DFT results

| Formula | Symmetry | Case | Method | Remark | Result | experiment |
|---|---|---|---|---|---|---|
| SrCaSn2O6 | P4/mmm | - | PBEsol | - | volume per atom 13 Å^3/atom | - |
| NbWS3Te | Pm | biaxially strained by +1% in the (001) plane | PBE+D3(BJ) | doubtful | DOS within ~0.4 eV of EF 0.478 states/eV per atom | - |
| K2AgF4 | I4/mmm | biaxially strained by -1.5% in the (110) plane | PBEsol | - | volume per atom 17 Å^3/atom | unstrained K2AgF4 (Cmce): volume 17.95 Å³/atom (200 K, diffraction) |
| KBiZr2O6 | P4/mmm | - | PBEsol | - | enthalpy of formation -2.6 eV atom⁻¹ | - |
| baddeleyite-type HfO2 | - | - | GW (G0W0 from PBE) | - | calculated minimum vertical band gap 5.738 eV | smallest direct gap 5.61 eV (monoclinic, powder, 300 K, diffuse reflectance) |
| CsLiTeO4 | I-4 | - | HSE06@PBE | - | calculated bandgap 4.7 eV | - |
| RuNi | R-3m | -0.75% biaxial strain in the (0001) plane | AM05 | - | calculated bandgap 0.0 eV | - |
| AgCuSn2 | P3m1 | - | MACE-MPA-0 (machine-learned potential) | - | lowest optical phonon frequency at Γ (imaginary shown as negative) 30.62 cm^-1 | - |
| ordered WSe0.5Te1.5 | P-3m1 | P-3m1 configuration, 5% heteroatomic pairs | PBE+D3(BJ) | - | enthalpy of formation -0.2 eV atom⁻¹ | - |
| KYS2 | R-3m | fixed KBiS2 cell | HSE06@PBE | - | calculated minimum vertical band gap 4.222 eV | - |
| Zn4GeS6 | Cc | - | PBEsol | - | enthalpy of formation -0.6 eV atom⁻¹ | - |
| ordered W0.5Mo0.5Se2 | Pmma | - | LDA (VWN) | - | calculated minimum vertical band gap 1.023 eV | W0.5Mo0.5Se2 (alloy, P63/mmc): smallest direct gap 1.6 eV (80 K, reflectance) |